Q: What does GLLB-SC give for zinc-blende AlAs (F-43m) (+0.8% biaxial strain in the (110) plane)?
A: The computed smallest direct gap is 3.138 eV.
Experiment gives unstrained AlAs (F-43m) a smallest direct gap of 3.13 eV (Gamma-Gamma).

Task: estimate the HSE06@PBE result for cesium zinc chloride (Cs₄ZnCl₆) (No. 229) (+3% uniaxial strain along [001], other dimensions held).
Answer: computed smallest direct gap 5.311 eV

Q: What does DFT-PBE give for a sheet of In2Te3?
A: The computed smallest direct gap is 0.804 eV.

Q: What does DFT-PBEsol give for indium aluminum oxide (InAl₃O₆) (No. 146) (on the lattice of GaAl3O6)?
A: The computed smallest direct gap is 4.193 eV.

Task: estimate the DFT-HSE06 result for scandium gallium aluminum nitride (ScGaAl₂N₄) (No. 6) (+0.75% uniaxial strain along [010]).
Answer: computed smallest direct gap 4.482 eV

Q: What does DFT-HSE06 give for Al₂GeSiO₇ (No. 8)?
A: The computed smallest direct gap is 5.713 eV.

Q: What does DFT-HSE06 give for indium gallium nitride (In₃GaN₄) (No. 156) (+1.6% uniaxial strain along [0001])?
A: The computed smallest direct gap is 0.751 eV.

Q: What does GW (G0W0 from PBE) give for Al₃GaAsSb₃ (No. 8) (+2% biaxial strain in the (100) plane)?
A: The computed smallest direct gap is 0.675 eV.

Task: estimate the PBEsol0 result for wurtzite gallium mononitride.
Answer: computed smallest direct gap 3.437 eV
Experiment gives GaN (P63mc) a band gap of 3.5 eV (bulk).

Task: estimate the revTPSS result for cesium copper bromide (CsCu₂Br₃) (No. 63).
Answer: computed smallest direct gap 1.961 eV
Experimentally, CsCu2Br3 (Cmcm) has an optical gap of 3.89 eV (powder, photoluminescence excitation peak at room temperature).

Q: What does GW (G0W0 from LDA) give for GeSiC2 (P-4m2)?
A: The computed smallest direct gap is 2.669 eV.

Task: estimate the PBE+D2 result for SiO2 (P6222).
Answer: computed smallest direct gap 5.821 eV
When SiO2 (P42/mnm) is measured, the optical gap is 8.75 eV (single crystal, 290 K, optical absorption threshold).